Simulation summary

| Formula | Space group | System | Method | Remark | Result | lab value |
|---|---|---|---|---|---|---|
| Sc2Ru3Ni | R-3m, #166 | Sc-site Hf (Hf_Sc), 1/8 substitution | HSE06 hybrid DFT | - | substitution energy 0.18 eV | - |
| CdHgSSe (1 0 0) | Pmn21, #31 | slab thickness = 4.2 Å | HISS | - | theoretical band gap 3.00 eV | - |
| Li3Ag3Au5 | Cm | - | r2SCAN meta-GGA | - | E_form -0.33 eV atom⁻¹ | - |
| ZrS3 | P21/m | - | r2SCAN+D3(BJ) | - | cell parameter a 5.137 Å; b 3.634 Å; unit-cell parameter c 8.996 Å; lattice angle β of the conventional cell 97.27 degrees | a = 5.111, b = 3.618, c = 8.973 Å (powder XRD at room temperature, on the paper's own axes) |
| SrCu2B2O6 | I4/mcm, #140 | - | HSE12s | not the ground state; doubtful | theoretical largest energy gap near the Fermi level 4.778 eV | - |
| Pt7Cu | Fm-3m | Mg substituting for Pt (next to 2 Cu and 10 Pt), 1 in 28 | HSE06 hybrid DFT | - | substitution energy -2.30 eV | - |
| Co21Ga2B6 | Fm-3m | C substituting for B, 1 in 6 | DFT (PBEsol) | - | substitution energy 0.93 eV | - |
| MgCdS2 | Pna21 | - | HSEsol | - | theoretical band gap 3.18 eV | - |
| YbNiAl | P-62m | (10-10) surface, 11.4 Å film | BEEF-vdW | doubtful: it includes the strain energy of another functional's geometry | surface energy γ 1.14 J m-2 | - |
| Hf3PtS8 | - | neutral vacant Hf site (Va_Hf) (site 1 of 2) in a sheet, 36-atom supercell | HISS | - | electron affinity (EA) 4.60 eV | - |
| InAlS3 | Cmc21, #36 | freestanding sheet, layer count 3 | TM | - | valence band maximum below the vacuum level 6.90 eV | - |
| ordered Ba0.8Sr0.2Zn | P4/mmm, #123 | - | PET-OMAD-S (machine-learned potential) | - | volume 31.1 A^3/atom | - |
| Nb2MoAl3N6 | P3m1, #156 | neutral H at an interstitial site (H_i), 48-atom supercell | OFR2 | doubtful: the cells may differ in a second way, such as a distortion that only some of them made, so their differences needn't come from the stated change | electronic density of states near the Fermi level (within about 0.4 eV) 0.379 states/eV per atom | - |
| La2Ag4AlCdIn2 | P4mm, #99 | - | optB86b-vdW | - | electronic density of states near the Fermi level (within about 0.4 eV) 0.693 states/eV per atom | - |
| InTe-I | - | In-site Nb (Nb_In) (10-fold site), 1/16 substitution | HSE06 hybrid DFT | doubtful | theoretical largest energy gap near the Fermi level 0.450 eV; theoretical highest occupied to lowest unoccupied eigenvalue gap 0.450 eV | undoped InTe (I4/mcm): band gap = 0.22 eV (polycrystal, optical absorption) |
| Mn2B | I4/mcm | Co substituting for Mn, 1 in 16 | HISS | doubtful | net spin magnetic moment per cell 43.84 μ_B | - |
| CoAg2Al2 (1 1 0) | I4mm, #107 | slab thickness = 14.6 Å | r2SCAN meta-GGA | - | average nearest-neighbor distance ⟨d_NN⟩ 2.596 Å; slab thickness between the outermost nuclei 12.91 Å; shortest interatomic distance d_min 2.401 Å | - |
| MgNiN (1 1 0) | P4/mmm, #123 | slab thickness = 8.8 Å | DFT (PBEsol) | - | electronic density of states near the Fermi level (within about 0.2 eV) 0.588 states/eV per atom; spin polarization P close to the Fermi level -1.63 %; maximum spin magnetic moment on a single atom 0.145 μ_B | - |
| Sc2Zn2Sn | P4/mbm | (100) surface, 6.8 Å film | DFT-LDA | - | electronic density of states near the Fermi level (within about 0.2 eV) 0.777 states/eV per atom | - |
| InSb-I | - | neutral vacant Sb site (Va_Sb), 32-atom supercell | r2SCAN meta-GGA | doubtful | net spin magnetic moment per cell 0.317 μ_B; maximum spin magnetic moment on a single atom 0.021 μ_B | - |
| RbY2TlS4 (11-20) | P-6m2, #187 | slab thickness = 4.0 Å | r2SCAN meta-GGA | - | electron affinity (EA) 2.29 eV | - |
| Rh3Pt | I4/mmm | neutral O interstitial, 32-atom cell | DFT (PBEsol) | - | electronic density of states near the Fermi level (within about 0.4 eV) 1.400 states/eV per atom | - |
| Cr2In4Se7S | Cm, #8 | - | HSE06 hybrid DFT | - | net magnetic moment μ 0.51 μB per atom | - |
| Mn2GeSe4 (1 0 1) | I-42m, #121 | slab thickness = 15.2 Å | DFT-LDA | not the ground state | valence band maximum below the vacuum level 5.35 eV | - |